Simulation summary

Th4O4SeS3 (I4mm) was studied in r2SCAN+D3(BJ) (remark: doubtful: it includes the strain energy of another functional's geometry), where its formation energy from the elements equals -3.39 eV/atom. cubic Si4Sn3Ge (Pm-3m) was studied in PBE, where its formation energy from the elements equals 0.40 eV/atom. In the lab, HfSi (Pnma) shows a formation enthalpy of -0.737 eV/atom (298 K, listed as formation energy). Within PBEsol, FeB-type HfSi is found to have a formation energy from the elements of -0.90 eV/atom. tetragonal Ti2Mo2CN (I-4m2) was studied in PET-OMAD-S (machine-learned potential), where its formation energy from the elements equals -0.70 eV/atom. monoclinic Fe2P2S3Se3 (Cm) was studied in rVV10, where its formation energy from the elements equals -0.19 eV/atom. Within PBEsol, tetragonal In2AlSb3 (I-4m2) is found to have a formation energy from the elements of -0.08 eV/atom. Experiment gives MoTe2 (P21/m) a formation enthalpy of -84 kJ/mol (powder, 298.15 K, quoted from O'Hare and Hope). monoclinic MoTe2 (P2_1/m) was studied in PBE+D3(BJ), where its formation energy from the elements equals -0.26 eV/atom. trigonal PdNi2 (P-3m1) was studied in vdW-DF-cx (remark: doubtful: it includes the strain energy of another functional's geometry), where its formation energy from the elements equals 0.09 eV/atom. In the lab, HCdOCl (P63mc) shows a formation enthalpy of -498 kJ/mol (powder, 298 K, observed value from the National Bureau of Standards thermochemical tables). Within MACE-MPA-0 (machine-learned potential), HCdOCl (P63mc) is found to have a formation energy from the elements of -1.24 eV/atom. trigonal Sc2TiRu3 (P-3m1) was studied in PET-OMat-S (machine-learned potential), where its formation energy from the elements equals -0.59 eV/atom. Within LDA, rhombohedral Ba2Pt3O8 (R-3m) is found to have a formation energy from the elements of -1.60 eV/atom. Within r²SCAN, rhombohedral CrSiTe3 (R-3) (remark: doubtful: it includes the strain energy of another functional's geometry) is found to have a formation energy from the elements of -0.32 eV/atom. tetragonal LaY3O4I4 (I4mm) was studied in PBE+D3(BJ), where its formation energy from the elements equals -2.95 eV/atom. Measurements on Ge3N4 (phase not stated) find a formation enthalpy of -65.3 kJ/mol (298 K). Within PBEsol, cubic Ge3N4 (I-43d) (remark: doubtful) is found to have a formation energy from the elements of -0.16 eV/atom. Within PBE, trigonal Ga2Al2N3P (P3m1) is found to have a formation energy from the elements of -0.65 eV/atom. orthorhombic Ba2SrHfTi2O9 (Cmmm) was studied in r²SCAN, where its formation energy from the elements equals -3.55 eV/atom. Within PBEsol, tetragonal SrPbGe2O6 (P4/mmm) is found to have a formation energy from the elements of -1.87 eV/atom. Within revPBE, Li4H3ZnN3 (Imm2) (remark: doubtful: it includes the strain energy of another functional's geometry) is found to have a formation energy from the elements of -0.31 eV/atom. Within PET-OMAD-S (machine-learned potential), monoclinic Ta2AsP (Pc) is found to have a formation energy from the elements of -0.80 eV/atom. Within r²SCAN, rhombohedral HfZrSe4 (R-3m) is found to have a formation energy from the elements of -1.19 eV/atom. A nanosheet of hexagonal TiSSe (P6_3mc) (thickness 1 layer) was studied in LDA (remark: doubtful: it includes the strain energy of another functional's geometry), where its formation energy from the elements equals -1.12 eV/atom. Cs2PtClF5 (I4mm) was studied in LDA, where its formation energy from the elements equals -2.44 eV/atom. monoclinic MgPb4SnSe2S4 (Pm) was studied in PET-OMAD-S (machine-learned potential), where its formation energy from the elements equals -0.64 eV/atom. ZrSnGeSiO8 (Imm2) was studied in LDA, where its formation energy from the elements equals -2.54 eV/atom. Within AM05, orthorhombic RhTe2 (Pnnm) (remark: doubtful: it includes the strain energy of another functional's geometry) is found to have a formation energy from the elements of -0.40 eV/atom. Within PBEsol+D3(BJ), a nanosheet of monoclinic MgCdCl4 (C2/m) (thickness 1 layer) (remark: doubtful: it includes the strain energy of another functional's geometry) is found to have a formation energy from the elements of -1.53 eV/atom. cubic SnPb3SeS3 (Pm-3m) was studied in PET-MAD-S 1.6 (machine-learned potential), where its formation energy from the elements equals -0.61 eV/atom. Within PBE, orthorhombic ZrGe2O6 (C222) is found to have a formation energy from the elements of -2.10 eV/atom. tetragonal zircon BiVO4 (I4_1/amd) was studied in PBEsol, where its formation energy from the elements equals -2.05 eV/atom. Sc2ZnAl (Fm-3m) was studied in BLYP (remark: doubtful: it includes the strain energy of another functional's geometry), where its formation energy from the elements equals -0.44 eV/atom. A nanosheet of rhombohedral GeBi2Te4 (R3m) (thickness 1 layer) was studied in RPBE (remark: doubtful: it includes the strain energy of another functional's geometry), where its formation energy from the elements equals -0.18 eV/atom. monoclinic Zr2TiN3 (P2/m) was studied in PET-OMAD-S (machine-learned potential), where its formation energy from the elements equals -1.92 eV/atom.